DFT results

SevenNet-0 (machine-learned potential) predicts that a neutral germanium-on-tin antisite defect (Ge_{Sn}) in ordered Sn0.5Ge0.5O2 (P21/c, #14) (relative to the pure elements, supercell of 24 atoms) has a defect formation energy of 0.95 eV.
TPSS gives the (110) surface of Na2PtH6 (Fm-3m) (5.1 Å film) (remark: doubtful: it includes the strain energy of another functional's geometry) a surface energy of 0.23 J/m².
MACE-MPA-0 (machine-learned potential) gives Lu4Al3GaO12 (R3) a bulk elastic modulus of 185 GPa.
DFT (r2SCAN) gives the (110) surface of VFe2Co (P4/mmm) (8.1 Å film) (remark: doubtful) a magnetic moment per atom of 1.23 μB/atom.
DFT-PBEsol gives a neutral P vacancy in cristobalite-type BPO4 (I-4) (30-atom cell) a total spin moment per cell of 1 Bohr magnetons and a largest local magnetic moment (spin contribution) of 0.156 Bohr magnetons.
DFT-PBEsol gives the (110) surface of Mg2CdZnO4 (P4mm) (11.1 Å film) (remark: doubtful: it includes the strain energy of another functional's geometry) a surface energy of 0.70 J/m².
HSE06+D3(BJ)-ATM predicts that a (10-10) film of Sc2VN3 (about 8 Å thick ({211} on the underlying cubic axes)) has a calculated band-gap energy of 0.00 eV.
DFT-PBEsol gives the (010) surface of SnSi3 (Fmm2) (9.6 Å film, hydrogen-capped) a conduction band minimum below the vacuum level of 3.81 eV.
rSCAN predicts that La2YNbO7 (Ama2) (remark: doubtful: it includes the strain energy of another functional's geometry) has an energy relative to the composition-weighted average of La3NbO7 and Y3NbO7 in their Cmcm forms of -14.26 meV per atom.
DFT (LDA) gives a (100) thin film of Al6In (around 14 Å thick, {221} surface in the parent cubic setting, substitutional Sn on the outermost Al sites) an average DOS within approximately ±0.2 eV of the Fermi level of 0.450 states/eV per atom.
PET-OMat-S (machine-learned potential) gives neutral hydrogen at an interstitial site (H_{i}) in ZnCdMgO3 (Cm, #8) ((11-20) biaxial strain ε = +1%, 24-atom cell, relative to the pure elements) a defect formation energy of 1.22 eV.
DFT-PBE gives PdRu (P4/mmm, #123) an atomic volume of 14.4 Å^3/atom.
DFT (LDA) gives a neutral chlorine vacancy (V_{Cl}) (5-fold site) in Suzuki-type MgLi6Cl8 (30-atom supercell) (remark: doubtful) a total spin moment per cell of 0.111 Bohr magnetons and a largest local magnetic moment (spin contribution) of 0.009 Bohr magnetons.
In experiments on undoped Li3Bi (Fm-3m), the band gap is 0.7 eV (thermal gap). HSEsol predicts that a lead-for-lithium substitution (Pb_{Li}) (next to 4 Bi and 4 Li) in cubic lithium bismuthide (Fm-3m, #225) (site fraction 1/24) (remark: doubtful) has a calculated largest energy gap near the Fermi level of 0.208 eV, a total spin moment per cell of 0.250 Bohr magnetons and a largest local magnetic moment (spin contribution) of 0.046 Bohr magnetons.
revPBE predicts that a bismuth-for-tungsten substitution (Bi_{W}) in WNbCN (Pmm2, #25) (with 25% bismuth) has an average DOS within approximately ±0.4 eV of the Fermi level of 0.265 states/eV per atom.
DFT-PBE gives PtPdNa4As4 (C2/m, #12) an atomic volume of 23.3 Å^3/atom.
Measurements on Al (fcc, Fm-3m) find a mean surface energy of 1.1 J/m². WC gives a (0001)-oriented dhcp aluminum surface (film thickness 7.0 Å) (remark: doubtful: it includes the strain energy of another functional's geometry) a surface energy of 0.89 J/m².
MACE-MPA-0 (machine-learned potential) predicts that a (001)-oriented pseudobrookite-type magnesium dititanate surface (film thickness 15.2 Å) has a surface energy of 1.11 J/m².
SCAN predicts that Sn3Si2Ge3 (Cm) has an average DOS within approximately ±0.4 eV of the Fermi level of 0.143 states/eV per atom and an energy relative to the composition-weighted average of Sn3Ge5 and Sn3Si5 in their Cm forms of 5.046 meV per atom.
DFT-PBEsol gives a neutral phosphorus vacancy (V_{P}) (site 3 of 3) in ordered Ta0.25Nb0.75P (C2, #5) (relative to the pure elements, supercell of 32 atoms) a defect formation energy of 4.58 eV.
DFT (r2SCAN) gives a nitrogen-for-oxygen substitution (N_{O}) (site 6 of 7) in ordered W0.75Mo0.25O3 (Cm, #8) (with 4.17% nitrogen) a total spin moment per cell of 1 Bohr magnetons.
HSEsol gives a (100)-oriented t-hafnia surface (film thickness 9.0 Å) an ionization potential (IP) of 6.13 eV.
In experiments on Cd0.2Zn0.8Se (alloy, zincblende, F-43m), the band gap is 2.37 eV (film, 300 K, spectroscopic ellipsometry). HSE06@PBE predicts that a neutral selenium vacancy (V_{Se}) (site 3 of 5) in ordered Cd0.2Zn0.8Se (Cm, #8) (30-atom supercell) has a calculated largest energy gap near the Fermi level of 1.950 eV and a calculated ε(lowest unoccupied) − ε(highest occupied) of 1.950 eV.
MACE-MPA-0 (machine-learned potential) gives Hg4S2SeTe (Cm, #8) a softest optical mode frequency at q = 0 (negative if unstable) of 18.30 cm⁻¹.
DFT-PBEsol gives a (100)-oriented ThGeTe surface (I4/mmm, #139) (film thickness 4.2 Å) (remark: doubtful: the cells may differ in a second way, such as a distortion that only some of them made, so their differences needn't come from the stated change) an E_vac − EF of 4.74 eV.
SCAN predicts that a two-dimensional crystal of GeSe2 (germanium diselenide) (P-3m1, #164) (4-layer slab) has an average DOS within approximately ±0.2 eV of the Fermi level of 0.201 states/eV per atom.
r2SCAN+D3(BJ) gives a neutral arsenic-on-phosphorus antisite defect (As_{P}) (site 2 of 2) in In7P2As5 (R3m, #160) (42-atom supercell) a calculated largest energy gap near the Fermi level of 0.284 eV and a calculated ε(lowest unoccupied) − ε(highest occupied) of 0.284 eV.
r2SCAN+rVV10 predicts that a sheet of 3R-MoSe2 (R3m) (2 layers) (remark: doubtful) has a conduction band minimum below the vacuum level of 4.07 eV.
hybrid DFT (HSE06) gives the (010) surface of Ge2Sb2Te5 (GST) (Cm, #8) (film thickness 12.2 Å) a conduction band minimum below the vacuum level of 4.06 eV.
PET-OMAD-S (machine-learned potential) predicts that ordered TaAs0.25P0.75 (C2, #5) has a Hill shear modulus of 104.4 GPa, an E_Hill of 266.2 GPa, a frequency of the highest optical mode at Γ in the computed cell of 403.1 cm⁻¹, an energy relative to the composition-weighted average of TaAs and TaP in their I41md forms of 9.409 meV per atom, a Voigt-Reuss-Hill Poisson ratio ν_VRH of 0.275 and a longitudinal sound speed in the polycrystalline material of 5.370 km/s.
DFT-PBE predicts that a two-dimensional crystal of Sn2Ge2H (Cl substituted for the outermost H atoms) (remark: doubtful) has an E_vac − EF of 6.27 eV.
PBE+D3(BJ) predicts that a two-dimensional crystal of Sn2TiSe6 (C2/m, #12) (2-layer slab) has an E_vac − EF of 5.64 eV.